Relaxed structures from a DFT study of interstitial B in ZrSiO4 (I41/amd)

They can include metastable forms and reference structures, such as a clean host or a free molecule. Learned potentials proposed many of the starting structures, and made any amorphous part.

A periodic cell (BO168Si42Zr42, atomic moments summing to 0.7 μB), relaxed in r2SCAN:
253
Lattice="-13.2452 0 5.988 -6.6226 -13.2452 0 3.3113 3.3113 14.9701" pbc="T T T"
O -4.535 -8.316 0.332
Si -3.307 -4.975 0.733
O -6.612 -10.453 1.185
O -9.913 -12.818 1.825
O -3.312 -6.191 1.811
O -3.309 -3.75 1.801
Si -6.621 -4.983 2.233
Zr -3.336 -1.66 2.229
Si -6.437 -11.4 2.507
O -1.242 -1.643 2.602
O -7.847 -8.282 2.666
O -5.411 -8.292 2.708
O -5.416 -1.662 2.664
O -12.029 -11.598 3.318
O -7.843 -4.974 3.298
O -5.399 -4.951 3.302
O -7.806 -11.494 3.393
O -5.369 -10.954 3.659
Zr -9.927 -4.985 3.724
Zr -3.317 -4.951 3.73
Si -6.637 -1.654 3.735
Zr -9.922 -11.586 3.751
Si -6.651 -8.243 3.767
O -9.899 -2.897 4.116
O -3.318 -2.864 4.146
O -9.947 -9.504 4.175
O -9.945 -7.075 4.161
O -3.322 -7.026 4.171
O -3.307 -0.432 4.159
O -13.284 -9.537 4.815
O -13.262 -7.108 4.805
O -6.616 -6.999 4.804
O -6.638 -2.873 4.804
O -6.623 -0.438 4.807
O -0.066 -0.338 4.826
O -6.791 -9.38 4.925
Si -9.956 -8.283 5.247
Zr -13.237 -5.054 5.211
Zr -6.622 -4.944 5.231
Si -9.955 -1.699 5.215
Si -3.318 -1.653 5.23
Zr -13.272 -11.62 5.256
Zr -6.656 -11.481 5.346
O -17.799 -11.399 5.555
O -8.715 -4.994 5.641
O -2.084 -4.94 5.647
O -15.394 -11.714 5.747
O -11.189 -11.599 5.668
O -8.756 -11.572 5.69
O -11.151 -4.991 5.651
O -4.525 -4.951 5.653
O -15.354 -8.291 6.317
O -11.189 -8.3 6.304
O -4.543 -8.279 6.303
O -8.759 -8.244 6.344
O -11.184 -1.853 6.251
O -4.533 -1.658 6.303
O -2.087 -1.666 6.288
O -8.721 -1.619 6.269
Zr -13.332 -1.81 6.515
Si -9.98 -11.591 6.749
Si -16.682 -11.536 6.711
Zr -13.263 -8.313 6.741
Si -9.926 -4.996 6.727
Si -3.304 -4.957 6.724
Zr -6.636 -1.663 6.742
O -12.864 0.146 6.709
Zr -6.658 -8.227 6.757
O -13.255 -6.221 7.149
O -13.211 -3.788 7.148
O -13.285 -10.39 7.171
O -6.66 -10.341 7.205
O -6.625 -6.165 7.161
O -6.612 -3.746 7.153
O -6.626 0.419 7.173
O -0.044 0.45 7.186
O -10.601 0.475 7.714
O -16.543 -10.396 7.846
O -9.978 -10.375 7.824
O -9.955 -6.217 7.8
O -3.314 -6.178 7.795
O -9.867 -3.808 7.815
O -3.307 -3.745 7.803
O -3.339 0.433 7.816
B -12.148 0.247 7.916
Si -13.286 -11.609 8.244
Zr -16.561 -8.269 8.247
Zr -9.955 -8.281 8.243
Zr -3.324 -8.273 8.231
Si -13.24 -5.003 8.222
Si -6.617 -4.952 8.237
Zr -9.921 -1.674 8.205
Zr -3.31 -1.659 8.227
Si -6.655 -11.581 8.253
O -7.799 -1.709 8.645
O -1.22 -1.666 8.637
O -12.116 -1.153 8.581
O -14.473 -8.266 8.659
O -12.043 -8.292 8.663
O -7.859 -8.266 8.667
O -5.413 -8.262 8.658
O -5.374 -1.663 8.664
O -14.517 -11.63 9.3
O -12.066 -11.588 9.316
O -14.463 -4.965 9.288
O -12.026 -4.99 9.293
O -7.826 -4.974 9.316
O -5.395 -4.961 9.304
O -1.25 1.658 9.32
O 1.203 1.653 9.283
Si -13.258 -8.274 9.739
Si -6.633 -8.279 9.73
Zr -9.924 -4.957 9.711
Zr -3.309 -4.97 9.724
Si -6.603 -1.671 9.725
Si -0.006 -1.671 9.714
Si -13.32 -1.51 9.699
Zr -3.343 1.649 9.735
Zr -16.578 -11.515 9.848
O -3.315 -7.071 10.131
O -9.948 -0.385 10.14
O -9.948 -9.505 10.166
O -16.451 -9.448 10.185
O -9.943 -7.061 10.157
O -9.987 -2.86 10.155
O -3.302 -2.886 10.153
O -3.312 -0.441 10.158
O -13.168 -2.791 10.688
O -13.271 -9.492 10.812
O -6.632 -9.506 10.792
O -6.635 -7.066 10.808
O -13.257 -7.047 10.803
O -6.602 -2.883 10.811
O -0.02 -0.454 10.786
O -6.62 -0.445 10.797
Si -9.944 -8.278 11.23
Si -3.338 -8.294 11.199
Si -16.547 -8.23 11.246
Zr -6.62 -4.976 11.232
Zr -13.238 -4.939 11.192
Si -3.313 -1.666 11.224
Si -9.948 -1.623 11.203
Zr -6.629 1.65 11.23
Zr -0.035 1.639 11.201
O -11.161 -4.971 11.638
O -8.715 -4.972 11.644
O -4.529 -4.985 11.648
O -17.78 -11.636 11.749
O -15.339 -11.568 11.677
O -2.092 -5 11.652
O -4.552 1.649 11.651
O -2.12 1.645 11.651
O -11.164 -8.278 12.302
O -8.724 -8.286 12.305
O -4.557 -8.259 12.269
O -15.341 -8.228 12.329
O -4.532 -1.671 12.297
O -2.095 -1.675 12.298
O -11.16 -1.604 12.291
O -8.723 -1.648 12.275
Zr -13.251 -8.265 12.731
Zr -6.636 -8.289 12.716
Si -9.94 -4.979 12.708
Si -3.314 -4.995 12.726
Zr -6.627 -1.668 12.712
Zr -0.005 -1.674 12.709
Zr -13.244 -1.623 12.704
Si -3.333 1.643 12.726
Si -9.917 1.645 12.769
O -13.244 -10.367 13.146
O -6.657 -10.387 13.117
O -13.248 -6.168 13.127
O -6.625 -3.764 13.149
O -13.245 -3.728 13.101
O -6.631 0.431 13.14
O -0.043 0.417 13.124
O -6.625 -6.205 13.155
O -16.545 -10.368 13.813
O -9.955 -10.379 13.795
O -9.938 -6.197 13.787
O -3.333 -6.211 13.804
O -9.941 -3.759 13.776
O -3.307 -3.776 13.8
O -9.886 0.422 13.826
O -3.33 0.422 13.792
Zr -9.938 -8.29 14.225
Zr -3.324 -8.328 14.156
Si -6.626 -4.983 14.222
Si -13.249 -4.945 14.192
Zr -9.934 -1.68 14.209
Zr -3.313 -1.679 14.214
Si -0.064 1.64 14.185
Si -6.627 1.653 14.211
O -14.472 -8.284 14.649
O -12.031 -8.279 14.642
O -5.39 -8.326 14.646
O -12.03 -1.665 14.63
O -7.842 -1.686 14.626
O -5.405 -1.676 14.634
O -1.218 -1.666 14.636
O -7.836 -8.291 14.652
O 1.162 1.623 15.243
O -14.466 -4.955 15.272
O -12.032 -4.957 15.269
O -7.847 -4.985 15.292
O -5.406 -4.988 15.296
O -5.411 1.644 15.286
O -7.844 1.657 15.281
O -1.259 1.657 15.28
Si -13.25 -8.289 15.715
Si -6.608 -8.291 15.719
Zr -9.941 -4.99 15.703
Zr -3.319 -5.01 15.724
Si -6.626 -1.679 15.702
Zr -9.945 1.623 15.692
Zr -3.337 1.642 15.716
O -16.589 -9.522 16.134
O -9.948 -9.509 16.146
O -9.953 -7.077 16.145
O -9.931 -2.915 16.121
O -3.301 -2.899 16.138
O -9.933 -0.484 16.123
O -3.317 -0.453 16.128
O -13.248 -9.511 16.784
O -13.251 -7.068 16.785
O -6.611 -7.071 16.792
O -13.255 -2.889 16.777
O -6.622 -2.896 16.779
O -6.634 -0.456 16.765
Si -9.943 -8.294 17.226
Zr -13.249 -4.976 17.201
Zr -6.634 -4.982 17.219
Si -9.937 -1.7 17.196
Zr -6.636 1.634 17.196
O -11.197 1.524 17.535
O -11.161 -4.989 17.621
O -8.725 -5.005 17.64
O -8.737 1.575 17.581
O -4.545 1.661 17.632
O -15.358 -8.306 18.248
O -11.166 -8.299 18.308
O -11.161 -1.72 18.264
O -8.719 -1.708 18.273
Si -9.99 1.565 18.597
Zr -13.263 -8.291 18.692
Si -9.95 -5.017 18.701
O -13.207 -6.192 19.118
O -13.264 -3.76 19.136
O -6.71 2.855 19.129
O -10.099 2.809 19.581
O -9.99 0.346 19.682
Si -13.254 -4.984 20.205
O -12.018 -1.666 20.622

A periodic cell (BO168Si42Zr42, charge +2, atomic moments summing to 0.8 μB), relaxed in r2SCAN with forces of up to 0.13 eV/Å left:
253
Lattice="-13.2452 0 5.988 -6.6226 -13.2452 0 3.3113 3.3113 14.9701" pbc="T T T"
O -4.531 -8.302 0.319
Si -3.296 -4.96 0.742
O -6.686 -10.326 1.14
O -6.373 -12.8 1.323
O -9.933 -12.811 1.836
O -3.301 -6.183 1.813
O -3.294 -3.741 1.817
Si -6.776 -11.44 2.246
Si -6.612 -4.944 2.248
Zr -3.334 -1.657 2.252
O -1.157 -1.655 2.617
O -7.838 -8.279 2.669
O -5.401 -8.285 2.653
O -5.406 -1.647 2.68
O -12.062 -11.592 3.329
O -7.891 -11.534 3.35
O -7.83 -4.964 3.315
O -5.388 -4.962 3.314
Si -6.615 -8.284 3.736
Zr -9.923 -4.974 3.741
Zr -3.298 -4.955 3.742
Zr -10.011 -11.584 3.751
Si -6.63 -1.655 3.752
O -9.948 -9.511 4.164
O -9.937 -7.073 4.163
O -3.313 -7.048 4.154
O -9.941 -2.881 4.167
O -3.286 -2.86 4.153
O -3.282 -0.431 4.171
O -6.572 -9.552 4.759
O -13.267 -9.522 4.819
O -13.249 -7.086 4.814
O -6.615 -7.081 4.819
O -6.617 -2.881 4.814
O -6.62 -0.436 4.824
O -0.122 -0.375 4.868
Si -9.935 -8.292 5.238
Zr -13.231 -5.017 5.212
Zr -6.611 -4.97 5.234
Si -9.96 -1.67 5.249
Si -3.292 -1.654 5.245
Zr -13.285 -11.611 5.269
Zr -6.693 -11.572 5.35
O -17.848 -11.463 5.611
O -8.702 -5.009 5.643
O -2.074 -4.944 5.649
O -15.397 -11.693 5.742
O -11.187 -11.599 5.67
O -8.751 -11.573 5.685
O -11.145 -4.994 5.663
O -4.513 -4.961 5.652
O -15.345 -8.301 6.322
O -11.157 -8.3 6.308
O -8.704 -8.316 6.296
O -4.543 -8.265 6.309
O -11.194 -1.733 6.32
O -4.515 -1.655 6.306
O -2.065 -1.675 6.31
O -8.713 -1.642 6.292
Zr -13.302 -1.774 6.636
Si -16.671 -11.538 6.704
Zr -13.242 -8.298 6.739
Zr -6.627 -8.256 6.745
Si -9.912 -5.027 6.726
Si -3.293 -4.956 6.726
Zr -6.605 -1.676 6.743
Si -9.975 -11.595 6.754
O -13.248 -6.204 7.148
O -6.605 -3.765 7.145
O -13.271 -10.389 7.173
O -6.644 -10.367 7.174
O -6.619 -6.19 7.161
O -13.2 -3.761 7.163
O -6.62 0.419 7.178
O -0.008 0.456 7.193
O -10.47 0.399 7.707
O -9.965 -10.38 7.822
O -9.924 -6.246 7.795
O -3.299 -6.178 7.792
O -9.868 -3.836 7.813
O -3.297 -3.742 7.805
O -3.321 0.429 7.814
O -16.569 -10.429 7.865
Si -13.238 -11.607 8.243
Zr -16.554 -8.255 8.222
Zr -9.94 -8.297 8.241
Zr -3.319 -8.263 8.223
Si -13.227 -4.996 8.228
Si -6.611 -4.968 8.235
Zr -9.84 -1.76 8.231
Zr -3.289 -1.657 8.237
B -11.818 0.228 8.236
Si -6.631 -11.574 8.271
O -14.477 -8.292 8.663
O -12.039 -8.294 8.656
O -7.846 -8.28 8.656
O -5.414 -8.271 8.653
O -7.76 -1.723 8.653
O -5.35 -1.658 8.667
O -1.194 -1.652 8.659
O -11.986 -1.119 8.766
O -18.662 -11.839 9.162
O -14.479 -11.633 9.3
O -12.034 -11.589 9.325
O -14.449 -4.961 9.293
O -12.008 -4.99 9.293
O -7.823 -4.976 9.315
O -5.389 -4.965 9.301
O -1.23 1.668 9.326
O 1.215 1.672 9.323
Si -13.252 -8.289 9.734
Si -6.63 -8.275 9.731
Zr -9.912 -4.982 9.729
Zr -3.301 -4.951 9.717
Si -6.567 -1.67 9.74
Si 0.019 -1.651 9.739
Zr -3.312 1.654 9.742
Zr -16.455 -11.529 9.838
Si -13.292 -1.557 9.767
O -3.326 -7.043 10.132
O -9.854 -0.386 10.15
O -16.575 -9.478 10.166
O -9.942 -9.503 10.165
O -9.938 -7.066 10.155
O -9.943 -2.868 10.173
O -3.286 -2.867 10.157
O -3.291 -0.426 10.162
O -13.136 -2.832 10.726
O -13.263 -9.51 10.804
O -6.633 -9.491 10.81
O -13.248 -7.062 10.798
O -6.629 -7.059 10.808
O -6.58 -2.877 10.824
O -6.603 -0.437 10.803
O 0.017 -0.429 10.807
Si -9.945 -8.279 11.231
Si -3.335 -8.265 11.187
Si -16.565 -8.247 11.233
Zr -13.222 -4.97 11.205
Zr -6.612 -4.965 11.231
Si -9.913 -1.624 11.218
Si -3.294 -1.647 11.23
Zr -0.006 1.661 11.239
Zr -6.588 1.647 11.259
O -17.788 -11.581 11.631
O -11.145 -4.972 11.645
O -2.079 -4.956 11.646
O -4.523 -4.943 11.64
O -15.341 -11.544 11.681
O -8.703 -4.971 11.653
O -4.526 1.662 11.662
O -2.091 1.668 11.664
O 2.082 1.685 11.655
O -15.343 -8.265 12.295
O -11.162 -8.276 12.305
O -8.725 -8.273 12.305
O -4.542 -8.258 12.285
O -11.15 -1.589 12.277
O -8.703 -1.642 12.301
O -4.514 -1.643 12.304
O -2.077 -1.645 12.305
Si -16.584 -11.575 12.741
Zr -13.251 -8.275 12.727
Zr -6.656 -8.277 12.715
Si -9.927 -4.962 12.72
Si -3.305 -4.931 12.704
Zr -13.225 -1.655 12.749
Zr -6.61 -1.662 12.729
Zr 0.01 -1.656 12.724
Si -3.306 1.672 12.736
O -13.241 -6.177 13.133
O -13.231 -3.74 13.119
O -13.238 -10.369 13.155
O -6.634 -10.36 13.154
O -6.601 -6.2 13.163
O -6.621 -3.752 13.155
O -6.621 0.441 13.151
O -0.008 0.44 13.154
O -16.591 -10.355 13.799
O -9.936 -10.356 13.808
O -9.928 -6.179 13.799
O -3.326 -6.158 13.772
O -9.934 -3.736 13.784
O -3.299 -3.725 13.794
O -9.947 0.447 13.799
O -3.31 0.453 13.805
Zr -3.339 -8.213 14.109
Zr -9.946 -8.267 14.229
Si -13.238 -4.958 14.205
Si -6.621 -4.97 14.225
Zr -9.916 -1.651 14.214
Zr -3.301 -1.623 14.215
Si -6.628 1.658 14.23
Si -0.029 1.662 14.218
O -14.474 -8.28 14.64
O -12.033 -8.275 14.645
O -7.833 -8.278 14.643
O -12.013 -1.654 14.642
O -7.833 -1.654 14.647
O -5.392 -1.655 14.649
O -1.207 -1.65 14.647
O -5.359 -8.33 14.699
O -14.455 -4.953 15.279
O -12.022 -4.955 15.282
O -7.84 -4.969 15.298
O -5.399 -4.958 15.296
O -7.851 1.659 15.296
O -5.412 1.656 15.306
O -1.231 1.666 15.308
O 1.199 1.666 15.288
Si -13.256 -8.28 15.711
Si -6.627 -8.285 15.723
Zr -9.935 -4.962 15.712
Zr -3.319 -4.895 15.702
Si -6.614 -1.654 15.72
Zr -9.939 1.661 15.721
Zr -3.329 1.671 15.724
O -16.576 -9.491 16.127
O -9.922 -2.874 16.135
O -3.298 -2.851 16.142
O -9.931 -0.43 16.145
O -3.302 -0.417 16.146
O -9.954 -9.491 16.155
O -9.955 -7.057 16.153
O -13.255 -9.494 16.795
O -13.254 -7.062 16.787
O -6.629 -7.064 16.792
O -13.232 -2.871 16.796
O -6.613 -2.876 16.793
O -6.62 -0.436 16.794
Si -9.97 -8.273 17.225
Zr -13.239 -4.961 17.202
Zr -6.628 -4.966 17.216
Si -9.926 -1.657 17.208
Zr -6.631 1.648 17.224
O -11.154 -4.974 17.633
O -8.716 -4.984 17.643
O -8.723 1.669 17.643
O -4.539 1.667 17.653
O -15.365 -8.267 18.254
O -11.18 -8.283 18.317
O -11.143 -1.672 18.286
O -8.711 -1.665 18.289
Zr -13.266 -8.284 18.686
Si -9.94 -4.994 18.709
Si -9.945 1.678 18.703
O -13.223 -6.2 19.133
O -13.239 -3.75 19.142
O -6.687 2.879 19.159
O -9.971 0.431 19.759
O -9.941 2.885 19.809
Si -13.242 -4.977 20.201
O -12.005 -1.646 20.635

A periodic cell (BO64Si16Zr16, charge +3), relaxed in r2SCAN with forces of up to 0.25 eV/Å left:
97
Lattice="6.6226 -6.6226 5.988 6.6226 6.6226 5.988 -6.6226 -6.6226 5.988" pbc="T T T"
O -1.25 -1.691 2.678
O 1.193 -1.641 2.656
Si -0.019 -1.697 3.731
Zr 3.315 1.667 3.714
O 3.275 -2.872 4.149
O 3.277 -0.422 4.168
O 0.007 -2.903 4.811
O -0.05 -0.464 4.814
Zr -0.013 -4.988 5.21
Si 3.288 -1.657 5.22
O 2.058 -4.978 5.639
O -4.564 -5.005 5.679
O -2.12 -5.011 5.661
O 4.503 -4.944 5.66
O 4.568 1.646 5.664
O 2.176 1.664 5.685
O 4.512 -1.67 6.286
O 2.068 -1.638 6.303
Si -3.341 -4.974 6.738
Si 3.269 -4.965 6.704
Zr 6.625 -1.643 6.706
Zr 6.591 4.975 6.745
Zr -0.019 -1.728 6.76
Si 3.397 1.647 6.763
O -0.057 -3.772 7.139
O 6.651 0.439 7.145
O -0.033 -6.199 7.163
O 6.604 -3.718 7.185
O 6.625 2.877 7.165
O 6.476 -6.159 7.266
O -3.36 -6.182 7.824
O 3.243 -6.221 7.765
O 3.223 -3.78 7.827
O -3.333 -3.746 7.803
O 3.324 0.421 7.806
O 3.346 2.851 7.83
Zr 3.297 -1.632 8.146
Zr 3.311 -8.352 8.208
Si -0.107 -4.975 8.207
Si 6.632 1.65 8.229
Zr -3.336 -8.264 8.26
Si 6.566 -4.9 8.272
O 5.379 -1.594 8.603
O -1.22 -8.292 8.681
O 1.224 -8.258 8.666
O -1.202 -1.66 8.656
O 1.252 -1.737 8.702
O 7.834 -1.714 8.696
O -1.278 -4.977 9.305
O 1.115 -4.957 9.284
O 5.411 1.612 9.307
O 7.854 1.618 9.289
O 7.75 -4.958 9.38
O 5.263 -4.682 9.374
Zr 3.053 -5.159 9.593
Si 0.003 -8.279 9.748
Si 6.574 -1.611 9.682
Zr 9.938 1.663 9.709
Si 0.004 -1.661 9.75
Zr 3.305 1.635 9.755
O 9.935 -2.883 10.136
O 3.285 -0.513 10.112
O 9.923 -0.435 10.127
O 3.284 -9.524 10.159
O 3.344 -7.086 10.154
O 3.704 -2.959 10.246
B 4.961 -3.672 10.477
O 6.208 -2.958 10.707
O 0.018 -9.496 10.817
O 0.015 -7.044 10.799
O -0.018 -2.883 10.82
O 6.631 -0.514 10.845
O -0.01 -0.437 10.829
Zr -0.026 -11.584 11.245
Si 3.311 -8.319 11.238
Si 9.91 -1.66 11.204
Zr -0.026 -4.955 11.256
Si 3.34 -1.612 11.273
Zr 6.86 -5.162 11.363
O 2.164 -4.961 11.577
O 4.655 -4.677 11.589
O 2.097 -8.264 12.312
O 4.542 -8.311 12.291
O 2.081 -1.711 12.26
O 8.662 -1.738 12.252
O 11.116 -1.657 12.3
O 4.536 -1.595 12.351
Si 3.349 -4.898 12.685
Zr 6.62 -1.631 12.81
O 6.697 -3.778 13.131
O 6.668 -6.221 13.19
O 3.438 -6.159 13.69
O 3.306 -3.716 13.773
Zr 3.325 -8.27 14.212
Si 6.646 -4.965 14.251
O 7.857 -4.982 15.318
O 5.412 -4.942 15.295

A periodic cell (BO168Si42Zr42, charge -1), relaxed in r2SCAN with forces of up to 0.12 eV/Å left:
253
Lattice="-13.2452 0 5.988 -6.6226 -13.2452 0 3.3113 3.3113 14.9701" pbc="T T T"
O -4.533 -8.286 0.329
Si -3.293 -4.968 0.767
O -6.617 -12.807 1.176
O -6.617 -10.371 1.174
O -9.933 -12.802 1.827
O -3.304 -6.193 1.83
O -3.3 -3.745 1.829
Si -6.62 -11.589 2.248
Si -6.62 -4.968 2.251
Zr -3.311 -1.651 2.252
O -1.22 -1.666 2.645
O -7.844 -8.293 2.675
O -5.405 -8.295 2.679
O -5.403 -1.654 2.678
O -12.021 -11.58 3.32
O -7.842 -11.576 3.316
O -7.839 -4.973 3.323
O -5.402 -4.974 3.325
Zr -9.926 -11.589 3.746
Si -6.626 -8.296 3.75
Zr -9.955 -4.969 3.743
Zr -3.314 -4.977 3.749
Si -6.626 -1.655 3.745
O -9.929 -9.505 4.173
O -9.932 -7.065 4.172
O -3.321 -7.072 4.167
O -9.948 -2.871 4.162
O -3.315 -2.882 4.164
O -3.314 -0.44 4.162
O -13.26 -9.493 4.807
O -6.623 -9.516 4.826
O -13.277 -7.062 4.813
O -6.626 -7.076 4.82
O -6.627 -2.878 4.814
O -6.626 -0.434 4.814
O -0.077 -0.426 4.766
Zr -13.24 -11.584 5.235
Zr -6.613 -11.616 5.247
Si -9.933 -8.284 5.242
Zr -13.242 -4.967 5.218
Zr -6.63 -4.979 5.234
Si -3.318 -1.661 5.233
Si -9.931 -1.649 5.229
O -17.776 -11.574 5.649
O -2.118 -5.017 5.637
O -15.332 -11.567 5.653
O -11.146 -11.594 5.665
O -8.707 -11.6 5.675
O -11.157 -4.975 5.67
O -8.719 -4.977 5.658
O -4.544 -4.976 5.667
O -15.342 -8.295 6.324
O -11.156 -8.281 6.309
O -8.715 -8.29 6.316
O -4.533 -8.29 6.313
O -8.71 -1.666 6.3
O -4.541 -1.658 6.3
O -2.109 -1.666 6.306
O -11.151 -1.641 6.299
Si -16.555 -11.577 6.719
Si -9.93 -11.597 6.743
Zr -13.251 -8.276 6.729
Zr -6.623 -8.304 6.741
Si -9.934 -4.977 6.733
Si -3.319 -4.986 6.733
Zr -13.242 -1.656 6.735
Zr -6.619 -1.66 6.733
O -13.234 -10.369 7.154
O -6.598 -10.41 7.176
O -13.24 -6.192 7.156
O -6.625 -6.204 7.156
O -6.621 -3.76 7.151
O -13.241 -3.748 7.16
O -6.619 0.438 7.155
O 0.026 0.381 7.177
O -16.56 -10.368 7.804
O -9.934 -10.375 7.811
O -9.931 -6.194 7.808
O -3.312 -6.202 7.808
O -9.934 -3.752 7.794
O -3.316 -3.763 7.802
O -9.931 0.441 7.771
O -3.319 0.429 7.816
Si -13.235 -11.588 8.228
Zr -16.561 -8.286 8.24
Zr -9.938 -8.285 8.236
Zr -3.312 -8.296 8.237
Si -13.241 -4.972 8.226
Si -6.62 -4.98 8.223
Zr -9.917 -1.653 8.207
Zr -3.321 -1.667 8.219
Si 0.007 1.607 8.245
O -7.822 -1.665 8.629
O -1.264 -1.67 8.646
O -12.016 -1.648 8.65
O -14.467 -8.284 8.659
O -12.029 -8.282 8.653
O -7.844 -8.289 8.658
O -5.408 -8.287 8.656
O -5.399 -1.662 8.652
O -18.644 -11.596 9.305
O -14.457 -11.576 9.295
O -12.018 -11.589 9.303
O -14.466 -4.987 9.295
O -12.022 -4.975 9.301
O -7.84 -4.978 9.291
O -5.402 -4.979 9.298
O -1.226 1.646 9.305
O 1.209 1.579 9.345
Zr -16.547 -11.597 9.712
Si -13.246 -8.291 9.728
Si -6.625 -8.284 9.73
Zr -9.93 -4.958 9.723
Zr -3.316 -4.977 9.732
Si -13.249 -1.655 9.704
Si -6.62 -1.659 9.722
Zr -3.307 1.649 9.742
Si -0.274 -1.525 9.917
O -9.945 -9.497 10.147
O -9.879 -2.871 10.104
O -9.834 -0.424 10.059
O -16.553 -9.506 10.156
O -9.942 -7.061 10.154
O -3.316 -7.067 10.154
O -3.328 -2.885 10.164
O -3.31 -0.444 10.183
O -13.244 -9.509 10.798
O -6.624 -9.498 10.805
O -13.243 -7.074 10.804
O -6.62 -7.061 10.799
O -13.283 -2.894 10.752
O -6.619 -2.886 10.784
O -6.612 -0.432 10.781
O -0.216 -2.84 10.898
O -0.475 -0.365 11.027
Si -16.558 -8.289 11.23
Si -9.936 -8.282 11.226
Si -3.314 -8.288 11.226
Zr -13.258 -4.992 11.216
Zr -6.622 -4.967 11.217
Si -3.341 -1.673 11.248
Si -9.909 -1.625 11.159
Zr -6.623 1.645 11.224
Zr -0.016 1.667 11.27
O -17.765 -11.618 11.641
O -15.332 -11.595 11.649
O -8.708 -5.008 11.619
O -4.534 -4.977 11.652
O -2.1 -4.982 11.66
O -11.151 -4.932 11.661
O -4.539 1.647 11.659
O -2.11 1.744 11.67
O -11.228 -1.534 12.027
O -8.69 -1.626 12.223
O -15.336 -8.288 12.3
O -11.155 -8.292 12.297
O -8.714 -8.284 12.297
O -4.533 -8.282 12.3
O -4.572 -1.657 12.298
O -2.169 -1.725 12.381
Zr -13.234 -1.721 12.636
Zr -13.242 -8.29 12.726
Zr -6.624 -8.268 12.725
Si -9.909 -4.98 12.715
Si -3.319 -4.975 12.73
Zr -6.634 -1.66 12.717
Si -9.93 1.64 12.725
Si -3.324 1.671 12.737
Zr -0.047 -1.641 12.788
O -13.231 -10.373 13.142
O -6.622 -6.189 13.149
O -13.412 -3.824 13.056
O -6.612 -3.76 13.137
O -6.616 -10.353 13.163
O -13.228 -6.218 13.165
O -6.623 0.437 13.153
O 0.027 0.454 13.213
O -16.569 -10.376 13.789
O -9.957 -10.365 13.819
O -9.952 -6.211 13.778
O -3.318 -6.196 13.799
O -9.78 -3.794 13.795
O -3.329 -3.766 13.815
O -9.913 0.437 13.812
O -3.295 0.441 13.799
Zr -9.937 -8.276 14.227
Zr -3.313 -8.278 14.224
Si -13.271 -4.966 14.205
Si -6.618 -4.968 14.222
O -11.844 -2.228 14.152
Zr -3.315 -1.664 14.234
Si -6.611 1.66 14.221
Si 0.007 1.686 14.25
Zr -9.811 -1.663 14.27
O -14.466 -8.289 14.649
O -12.025 -8.282 14.646
O -7.842 -8.275 14.649
O -7.735 -1.691 14.617
O -5.404 -8.27 14.65
O -5.346 -1.652 14.675
O -1.212 -1.656 14.678
B -11.786 -1.411 15.226
O -14.476 -4.977 15.297
O -7.823 -4.994 15.309
O -5.398 -4.965 15.295
O -12.037 -4.895 15.265
O -5.392 1.648 15.294
O -7.819 1.709 15.301
O -1.217 1.686 15.313
O 1.223 1.689 15.317
Si -13.243 -8.267 15.718
Si -6.623 -8.273 15.722
Zr -3.315 -4.97 15.724
Zr -9.923 -4.947 15.698
Si -6.57 -1.654 15.734
Zr -9.908 1.628 15.729
Zr -3.311 1.658 15.729
O -16.57 -9.504 16.14
O -9.936 -7.049 16.139
O -9.928 -9.492 16.152
O -9.807 -2.884 16.175
O -3.297 -2.883 16.158
O -3.294 -0.432 16.157
O -9.477 -0.329 16.273
O -13.224 -9.479 16.799
O -6.618 -7.059 16.798
O -13.245 -7.04 16.781
O -6.607 -2.875 16.804
O -6.59 -0.432 16.803
Si -9.928 -8.265 17.215
Zr -6.628 -4.971 17.22
Zr -13.258 -4.933 17.214
Si -9.923 -1.596 17.18
Zr -6.623 1.669 17.215
O -8.713 -4.988 17.648
O -11.162 -4.939 17.621
O -11.145 1.613 17.645
O -4.53 1.661 17.64
O -8.687 1.773 17.681
O -11.186 -1.578 18.227
O -15.338 -8.284 18.285
O -11.147 -8.264 18.288
O -8.744 -1.712 18.343
Zr -13.241 -8.266 18.701
Si -9.946 -4.961 18.701
Si -9.926 1.669 18.718
O -13.245 -6.179 19.129
O -6.592 2.89 19.142
O -13.234 -3.745 19.164
O -9.91 0.446 19.789
O -9.969 2.882 19.798
Si -13.245 -4.974 20.217
O -12.016 -1.659 20.644
